Simulation summary

Crystal	Symmetry	Theory	Volume [Å³/atom]	experimental value
cesium manganese triiodide	P6$_{3}$/mmc	DFT-LDA	34.2	volume = 40.42 Å³/atom (diffraction)